In experiments on LaNbO4 (C2/c), the highest zone-centre phonon is 803 cm⁻¹ (at room temperature, by Raman spectroscopy, on a polycrystal). Calculations on fergusonite LaNbO4 (C2/c) with PBEsol (remark: without LO-TO splitting) yield a top zone-centre optical mode of 785 cm⁻¹. With PET-OMat-S (machine-learned potential), we obtain for CdInAlO4 (R3m, no. 160) (remark: without LO-TO splitting) a top zone-centre optical mode of 653 cm⁻¹. In the lab, GaP (F-43m) at ambient pressure shows a highest zone-centre phonon of 364.2 cm⁻¹ (far-infrared ellipsometry). Calculations on zinc-blende gallium phosphide (at 8 GPa) with PBEsol (remark: without LO-TO splitting) yield a top zone-centre optical mode of 392 cm⁻¹. With r²SCAN, we obtain for RhPtNiAl3 (P4mm, no. 99) (remark: without LO-TO splitting) a top zone-centre optical mode of 376 cm⁻¹. Calculations on ZrWN (P4/nmm, no. 129) with PET-MAD-S 1.6 (machine-learned potential) (remark: without LO-TO splitting) yield a top zone-centre optical mode of 425 cm⁻¹. Calculations on NiAl2 (P-3m1) with PBEsol (remark: without LO-TO splitting) yield a top zone-centre optical mode of 361 cm⁻¹. Calculations on nickeline (nickel arsenide) (P6_3/mmc, no. 194) (+0.75% uniaxial strain along [0001]) with PBEsol (remark: without LO-TO splitting) yield a top zone-centre optical mode of 289 cm⁻¹. With r²SCAN, we obtain for NaCl-type yttrium monoselenide (remark: without LO-TO splitting) a top zone-centre optical mode of 206 cm⁻¹. Calculations on antifluorite sodium selenide (-3% uniaxial strain along [001]) with PBEsol (remark: without LO-TO splitting) yield a top zone-centre optical mode of 189 cm⁻¹. With SevenNet-l3i5 (machine-learned potential), we obtain for dibarium nitride (Ba2N) (R-3m, no. 166) (+3% biaxial strain in the (0001) plane, other dimensions held) (remark: without LO-TO splitting) a top zone-centre optical mode of 180 cm⁻¹. Calculations on matlockite-type PbFI with PBEsol (remark: without LO-TO splitting) yield a top zone-centre optical mode of 266 cm⁻¹. With PBEsol, we obtain for AlB2-type vanadium diboride (P6/mmm, no. 191) (remark: without LO-TO splitting) a top zone-centre optical mode of 943 cm⁻¹. With PBEsol, we obtain for marcasite-type ruthenium diarsenide (Pnnm, no. 58) (+1% biaxial strain in the (001) plane) (remark: without LO-TO splitting) a top zone-centre optical mode of 297 cm⁻¹. When CaF2 (Fm-3m) is measured, the highest zone-centre phonon is 320 cm⁻¹ (fluorite, Raman spectroscopy). With PBEsol, we obtain for CaF2 (Fm-3m) (remark: without LO-TO splitting) a top zone-centre optical mode of 320 cm⁻¹. With PBEsol, we obtain for TiNbCN (P3m1, no. 156) (remark: without LO-TO splitting) a top zone-centre optical mode of 685 cm⁻¹. With PET-OMAD-S (machine-learned potential), we obtain for MgGeS3 (R-3, no. 148) (remark: without LO-TO splitting) a top zone-centre optical mode of 367 cm⁻¹. In the lab, unstrained SiO2 (P3221) shows a highest zone-centre phonon of 1157 cm⁻¹ (1.5 K, infrared reflectivity fit). Calculations on alpha-quartz silica (P3_121, no. 152) (+0.5% biaxial strain in the (0001) plane) with PBEsol (remark: without LO-TO splitting) yield a top zone-centre optical mode of 1142 cm⁻¹. Calculations on TaCu2Ga (Fm-3m, no. 225) with PBEsol (remark: without LO-TO splitting) yield a top zone-centre optical mode of 190 cm⁻¹. Measurements on ZnF2 (P42/mnm) at ambient pressure find a highest zone-centre phonon of 522 cm⁻¹ (polarized Raman scattering at room temperature). Calculations on rutile-type zinc fluoride (at 4 GPa) with PBEsol (remark: without LO-TO splitting) yield a top zone-centre optical mode of 537 cm⁻¹. With SevenNet-0 (machine-learned potential), we obtain for YP (Fm-3m) (remark: without LO-TO splitting) a top zone-centre optical mode of 230 cm⁻¹. Calculations on TiCuAl (P3m1) with EAM (force field) (remark: without LO-TO splitting) yield a top zone-centre optical mode of 261 cm⁻¹. Experimentally, Mg (hcp, P63/mmc) at ambient pressure has a highest zone-centre phonon of 7.23 THz (290 K, Γ3+ mode, from force-constant fit to measured phonon data). Calculations on hexagonal close-packed magnesium (at 2 GPa) with LDA (remark: without LO-TO splitting) yield a top zone-centre optical mode of 283 cm⁻¹. Calculations on TaMo3 (Cmmm, no. 65) with PET-OMAD-S (machine-learned potential) (remark: without LO-TO splitting) yield a top zone-centre optical mode of 248 cm⁻¹. With PBEsol, we obtain for chalcopyrite Ga2PAs (remark: without LO-TO splitting) a top zone-centre optical mode of 364 cm⁻¹. Calculations on Pb2SnS2Se (P-3m1) with rev-vdW-DF2 (remark: without LO-TO splitting) yield a top zone-centre optical mode of 217 cm⁻¹. With PET-OMAD-S (machine-learned potential), we obtain for fluorite-type nickel disilicide (at 8 GPa) (remark: without LO-TO splitting) a top zone-centre optical mode of 348 cm⁻¹. Calculations on GaBPSb (P3m1) (at 1.5 GPa) with PBEsol (remark: without LO-TO splitting) yield a top zone-centre optical mode of 680 cm⁻¹. With PET-OMAD-S (machine-learned potential), we obtain for Cd2HgS3 (P3m1) (remark: without LO-TO splitting) a top zone-centre optical mode of 288 cm⁻¹. With PBEsol, we obtain for NbTaN2 (P-3m1, no. 164) (remark: without LO-TO splitting) a top zone-centre optical mode of 556 cm⁻¹. Calculations on L12 Pt3Sn (Pm-3m, no. 221) (at 6 GPa) with PBEsol (remark: without LO-TO splitting) yield a top zone-centre optical mode of 188 cm⁻¹. With PBEsol, we obtain for Zr2CP (P-3m1, no. 164) (remark: without LO-TO splitting) a top zone-centre optical mode of 517 cm⁻¹. Calculations on LaIn3 (Pm-3m, no. 221) with rev-vdW-DF2 (remark: without LO-TO splitting) yield a top zone-centre optical mode of 140 cm⁻¹.